DFT (PBEsol) gives Zr2Ti2Cr3N7 (space group R3m) a total magnetic moment per atom of 0.47 μB/atom.
r2SCAN+rVV10 gives Ti₂NbMoS₈ (space group Pmm2, no. 25) (remark: doubtful) an imaginary refractive index (589 nm) of 0.688.
HSE06+D3 predicts that In2Al2Ga2Te5Se (space group Cm) (+4.5% uniaxial strain along [010]) has a calculated band gap of 1.33 eV.
DFT (PBEsol) predicts that AsNO (space group Cc, no. 9) has an atomic volume of 15.2 A^3/atom.
DFT (r2SCAN) gives L10 FePd a total magnetic moment per atom of 1.74 μB/atom. In the lab, FePd (alloy, Fm-3m) shows a saturation moment per atom of 1.685 μB (magnetic induction).
vdW-DF gives GaBr2I (space group C2/m) an atomic volume of 34.3 A^3/atom.
r2SCAN+D4 predicts that ordered GaTe₀.₂₅Se₀.₇₅ (space group P6₃mc, no. 186) (uniaxial strain ∥ [1-100]: +1%) has a calculated band gap of 0.78 eV.
DFT (r2SCAN) gives Ni₂CuIn₂ (space group P-3m1, no. 164) a calculated band gap of 0.00 eV.
DFT (PBEsol) gives HfZrGe₂As₂ (space group P4mm, no. 99) an atomic volume of 18.2 A^3/atom.
PET-OMAD-S (machine-learned potential) gives Ti₂CuAl₂ (space group R3m, no. 160) (uniaxial strain ∥ [0001]: +1%) an atomic volume of 15.4 A^3/atom.
optB88-vdW gives BaV₃O₈ (space group C2/m, no. 12) a calculated band gap of 0.00 eV.
hybrid DFT (HSE06) predicts that Ba₂RuPbS₆ (space group P4/mmm, no. 123) (at 2 GPa) has a calculated band gap of 0.00 eV.